As measured, YN (Fm-3m) has a band gap of 1.5 eV. B1 YN was studied in hybrid DFT (HSE06), where its calculated E_gap equals 1.08 eV. Within DFT (r2SCAN), Au3NbTe4 (Fmm2) is found to have a D_calc of 8.24 g cm⁻³, an energy above the lowest-energy combination of other phases of 76 meV per atom and a cohesion energy of 3.45 eV/atom. ZnLa2Sb4 (P-4m2, #115) was studied in r2SCAN+rVV10, where its transport spin polarization (negative if minority spins dominate) equals 0.0 %, its rms group velocity of electrons at the Fermi energy equals 7.69 10⁵ m/s, its minimum plasma energy ħω_p over all directions equals 1.77 eV, its electron mean free path–resistivity product λρ_0 equals 23.0 10⁻¹⁶ Ω m², its ρλ along the best axis equals 17.4 10⁻¹⁶ Ω m² and its ρλ along the worst axis equals 65.8 10⁻¹⁶ Ω m². Within vdW-DF3-opt2, Zn2P2Se6 (P-31m, #162) is found to have a D_calc of 4.87 g cm⁻³ and an energy above the lowest-energy combination of other phases of 16 meV per atom. Within DFT (PBEsol), ThC2 (P3121, #152) is found to have a transport spin polarization (negative if minority spins dominate) of 0.0 % and a plasma frequency anisotropy (ω_p,max − ω_p,min) of 3.43 eV. Within r2SCAN, for the best-conducting or the mean polarisation, Zr19Al5N24 (P3m1, #156) is found to have a lowest plasmon resonance energy (max-conductivity or avg. polarization) of 3.02 eV. Ga(NH3)F3 (Aem2) was studied in at 1064 nm, r2SCAN carried to HSE06's gap by Miller's rule, where its largest nonlinear optical coefficient d at 1064 nm with all waves polarised in the same direction equals 0.42 pm/V, its powder SHG coefficient at 1064 nm equals 0.34 pm/V, its phase-matched figure of merit d_eff²/n³ at 1064 nm equals 0.00 pm²/V² and its d_eff (1064 nm, best phase-matching direction) equals 0.00 pm/V. Within r2SCAN+rVV10, BiSBr (Pnma, #62) is found to have a minimum optical vibrational frequency of 25 cm⁻¹ and a highest Γ-point phonon frequency including LO–TO splitting of 291 cm⁻¹. When InSe (rhombohedral, R3m) is measured, the smallest direct gap is 1.35 eV. Within r2SCAN+rVV10, InSe (R-3m) is found to have a calculated min. direct gap of 0.76 eV. Within DFT (r2SCAN), ScMgKTe3 (Cmcm, #63) (remark: without LO-TO splitting) is found to have a top zone-centre optical mode of 296 cm⁻¹. Within vdW-DF-cx, InNbO3 (R-3) is found to have a net spin moment of 0.00 μB per atom. Within r2SCAN+rVV10, SnSrBaSeS3 (Ama2, #40) is found to have a mean atomic volume of 29.6 Å³/atom. Ir4RbSi3 (P4/mmm, #123) was studied in DFT (r2SCAN), where its net spin moment equals 0.00 μB per atom. PtCaSi3 (I4mm, #107) was studied in DFT (r2SCAN), where its mean atomic volume equals 17.6 Å³/atom. MgY2CBr4 (R-3m, #166) (temperature: 300) was studied in r2SCAN+rVV10, where its mean κ_lat at 300 K with no phonon–isotope scattering (r2SCAN phonon BTE) equals 5.25 W/mK, its 4-phonon to total scattering rate ratio for heat-carrying modes (phonon BTE, r2SCAN, 300 K) equals 8 % and its phonon mean free path at 50% cumulative lattice thermal conductivity at 300 K (BTE, r2SCAN) equals 22.5 nm. As measured, CsIO3 (R3m) has a band gap of 4.2 eV (powder). CsIO3 (R3m, #160) was studied in hybrid DFT (HSE06), where its calculated E_gap equals 4.30 eV. Al2PdSr (Cmcm, #63) was studied in DFT (r2SCAN), where its D_calc equals 4.57 g cm⁻³, its energy above the lowest-energy combination of other phases equals -36 meV per atom, its cohesion energy equals 3.93 eV/atom and its electronic density of states at the Fermi level N(E_F) equals 0.42 per eV per atom. In experiments on CaSi2 (P-3m1), the volume is 22.25 Å³/atom (diffraction). Within r2SCAN+rVV10, CaSi2 (I41/amd) is found to have a mean atomic volume of 20.3 Å³/atom. Measurements on Cr2ZnSe4 (Fd-3m) find a highest zone-centre phonon of 297 cm⁻¹ (infrared spectroscopy). Within PBE+U, spinel Cr2ZnSe4 (remark: without LO-TO splitting) is found to have a top zone-centre optical mode of 287 cm⁻¹. Within Slack's formula on r2SCAN's elastic constants, Y2ZnN2S (R-3m) is found to have a κ_L (Slack, 300 K) of 5.4 W/mK. Nb6Zr3Ge2C7 (R-3m, #166) was studied in PBEsol, quasi-harmonic to first order, where its orientationally averaged linear TEC α at T = 300 K (GGA-PBEsol) equals 6.2 ×10⁻⁶ K⁻¹, its DFT-PBEsol average linear TEC in the range 300–1000 K equals 7.2 ×10⁻⁶ K⁻¹, its GGA-PBEsol mean Grüneisen coefficient at 300 K equals 1.68 and its PBEsol temperature derivative of pressure at constant volume at 300 K equals 4.22 MPa/K. SnMg3I6Cl2 (P-3m1, #164) was studied in DFT (r2SCAN), where its electronic contribution to the dielectric constant from r2SCAN equals 4.26. IrI2Cl (C2/m, #12) was studied in r2SCAN+rVV10, where its D_calc equals 6.68 g cm⁻³, its energy above the lowest-energy combination of other phases equals 18 meV per atom and its cohesion energy equals 3.32 eV/atom. PdGeS3 (Pmma, #51) was studied in a calculation of effective masses (r2SCAN on HSE06+D3's structure, without spin-orbit coupling), where its lowest hole effective mass in any crystal direction equals 0.37 mₑ, its maximum eigenvalue of the hole effective-mass tensor equals 1.90 mₑ, its vertical energy spacing from the valence band edge to the next band below equals 0.61 eV, its minimum energy separation to the next conduction band for states near the CBM equals 0.66 eV, its smallest energy separation to the next band among states near the valence band maximum equals 0.45 eV and its energy separation between the CBM and the opposite-spin conduction band edge equals 0.00 eV. Pd2CaP2 (I4/mmm, #139) was studied in DFT (r2SCAN), where its electrical resistivity of a square nanowire 8 nm wide at 300 K (r2SCAN) equals 20.0 micro-ohm cm. SnHfSr2O6 (P21/m, #11) was studied in DFT (r2SCAN), where its net spin moment equals 0.00 μB per atom. Cu3Si5P8 (C2) was studied in PBEsol, quasi-harmonic to first order, where its orientationally averaged linear TEC α at T = 300 K (GGA-PBEsol) equals 4.5 ×10⁻⁶ K⁻¹, its DFT-PBEsol average linear TEC in the range 300–1000 K equals 5.7 ×10⁻⁶ K⁻¹, its GGA-PBEsol mean Grüneisen coefficient at 300 K equals 0.70 and its PBEsol temperature derivative of pressure at constant volume at 300 K equals 1.37 MPa/K. Within DFT (r2SCAN), NiY2C2 (I4/mmm, #139) is found to have a net spin moment of 0.00 μB per atom. Within r2SCAN+rVV10, K2Na2Se3S3 (P1) is found to have a lowest zone-centre optical mode frequency of 54 cm⁻¹ and a highest Γ-point phonon frequency including LO–TO splitting of 379 cm⁻¹. Experiment gives MoO3 (Pnma) a volume of 12.69 Å³/atom (diffraction). Within DFT (r2SCAN), MoO3 (Pm-3m) is found to have a mean atomic volume of 13.6 Å³/atom. Ba3Ra5Te8I8 (Cm, #8) (gap: HSE06, wavelength: 589, thickness: 500) was studied in r2SCAN with independent particles and HSE06's gap, at long wavelengths, where its long-wavelength refractive index (IPA) equals 2.66 and its independent-particle birefringence Δn in the long-wavelength limit equals 0.646. Within linear response in PBEsol, Ag2CaRbTe4 (I4mm, #107) is found to have a λ_ep of 0.32.